{"compound": "double perovskite K2LiAlH6", "method": "r2SCAN+D3(BJ)-ATM", "static dielectric constant": 8.5}
{"compound": "RbCaH2F", "space_group": "P4/mmm", "system": "under uniaxial strain of -0.8% in the [100] direction", "method": "GGA-PBEsol", "static dielectric constant": 12.5}
{"compound": "NaGaSeTe", "space_group": "I2_12_12_1", "method": "GGA-PBEsol", "static dielectric constant": 10.4}
{"compound": "ZnAl2Se4", "space_group": "P-42m", "system": "under uniaxial strain of +0.75% in the [110] direction", "method": "GGA-PBEsol", "static dielectric constant": 9.4}
{"compound": "PbMg4Te2Se3", "space_group": "Cm", "method": "r²SCAN", "static dielectric constant": 8.6}
{"compound": "GeO2", "space_group": "I-42d", "lab value": "GeO2 (P42/mnm): static permittivity 14.5 (single crystal, in the basal plane, infrared reflectance)", "method": "GGA-PBEsol", "static dielectric constant": 5.3}
{"compound": "NaO", "space_group": "P6_3/mmc", "method": "GGA-PBEsol", "static dielectric constant": 7.1}
{"compound": "CdGa2O4", "space_group": "P-42m", "system": "biaxial ε∥ = +2.4%, (001) plane", "method": "r2SCAN+D4", "static dielectric constant": 7.4}